Simulation summary

According to GGA-PBEsol, Lu2Si2O7 (C2/m) has an average volume per atom of 12.6 Å^3/atom. In experiments on it, the volume is 12.51 Å³/atom (293 K, diffraction).
According to GGA-PBEsol, BaB6 (Pm-3m) has a lowest zone-centre optic mode frequency (negative when imaginary) of 187.9 cm-1.
At the GGA-PBEsol level, Mn3FePd3Ni (Imm2) (-1.5% axial strain in the [100] direction) (remark: not the ground state) shows an average DOS within approximately ±0.2 eV of the Fermi level of 0.822 states/eV per atom, a spin polarization near the Fermi level of -56.55 %, a max. atomic spin moment m_s of 3.613 Bohr magnetons, a strain energy per atom of 0.863 meV/atom and a longitudinal stress in uniaxial tension (+) or compression (−) of -1.298 GPa.
According to GGA-PBE, IrPtGeSi (Pm) has a cell length a of 5.541 Å, a length of lattice vector b of 3.639 Å, a c-axis length of 6.213 Å, a density ρ of 12.94 g/cm3, a mean nearest-neighbour (NN) spacing of 2.439 Å and a lattice parameter β (conventional cell) of 90.04 °.
At the PET-OMat-S (machine-learned potential) level, WCrO6 (P4/mmm) (remark: without LO-TO splitting) shows a highest Γ-point phonon frequency of 692 cm-1.
At the rVV10 level, WHfSe2Te2 (P-6m2) shows an average DOS within approximately ±0.2 eV of the Fermi level of 0.372 states/eV per atom.
At the SevenNet-l3i5 (machine-learned potential) level, MnCu7As4 (Amm2) shows a bulk modulus of 97 GPa.
According to RPBE, Sn4SSe2Te (C2/m) (remark: doubtful: it includes the strain energy of another functional's geometry) has a ΔE_f of -0.36 eV per atom.
According to GGA-PBEsol, InAl3P4 (Pm) has a cell length a of 6.456 Å, a length of lattice vector b of 3.928 Å, a c-axis length of 6.806 Å, a density ρ of 3.075 g/cm3, a mean nearest-neighbour (NN) spacing of 2.382 Å and a lattice parameter β (conventional cell) of 90.07 °.
According to GGA-PBEsol, FeCoPtNi (Pmmm) (-1.6% axial strain in the [001] direction) has an average volume per atom of 11.9 Å^3/atom.
According to LAK, Mn2SeTe (P3m1) (remark: not the ground state) has a magnetization M of 2.50 Bohr magnetons per atom.
According to GGA-PBEsol, Ag2PbSnO4 (P-3m1) (at 4 GPa) has an average DOS within approximately ±0.2 eV of the Fermi level of 0.311 states/eV per atom.
According to vdW-DF-C09, LiFeN (P63mc) (-0.75% uniaxial strain along [0001]) (remark: without LO-TO splitting) has a highest Γ-point phonon frequency of 730 cm-1.
According to DFT-LDA, ZnTe (P6_222) has a bulk modulus of 71 GPa. Experimentally, ZnTe (cubic ZnS type, F-43m) has a bulk modulus of 51 GPa (mean cation polyhedral modulus, equals crystal's by symmetry).
According to r2SCAN meta-GGA, Y2ScGaN4 (R3m) has a directional harmonic mean hole mass ⟨1/m_h*⟩⁻¹ of 0.606 m₀.
According to HSE06 hybrid DFT, Na2CoRuO4 (C2/m) (+2.4% biaxial strain parallel to (100)) has a max. atomic spin moment m_s of 2.662 Bohr magnetons.
According to optB88-vdW, K2AgF4 (C2/m) has an average DOS within approximately ±0.2 eV of the Fermi level of 0.583 states/eV per atom.
According to GGA-PBEsol, Na2Ti2Sb2O (I4/mmm) has a magnetization M of 0.00 Bohr magnetons per atom.
At the GGA-PBEsol level, ZrWMo4N6 (P3m1) (under 2 GPa) shows a cell length a of 2.858 Å, a c-axis length of 17.13 Å, a density ρ of 10.18 g/cm3, a mean nearest-neighbour (NN) spacing of 2.159 Å, a minimum distance from Mo to its nearest neighbors of 2.135 Å and a longest Mo bond length in the first coordination shell of 2.196 Å.
According to GGA-PBE, Zr3PtNi2Ga3 (P-62c) has an average volume per atom of 16.6 Å^3/atom.
At the rSCAN level, WC-type VN (+1% axial strain in the [1-100] direction) (remark: doubtful) shows an average DOS within approximately ±0.2 eV of the Fermi level of 0.107 states/eV per atom.
According to PET-OMat-S+D3(BJ) (machine-learned potential), Ti2Ni2InP (R3m) has an average volume per atom of 15.1 Å^3/atom.
At the GGA-PBEsol level, Al2SbBi (R3m) shows a calculated direct gap E_g,dir of 0.480 eV.
According to RPBE, Ga3P2Sb (P3m1) has a calculated band gap of 0.00 eV. In experiments on Ga3P2Sb (alloy, F-43m), the band gap is 1.7 eV (film, spectroscopic ellipsometry).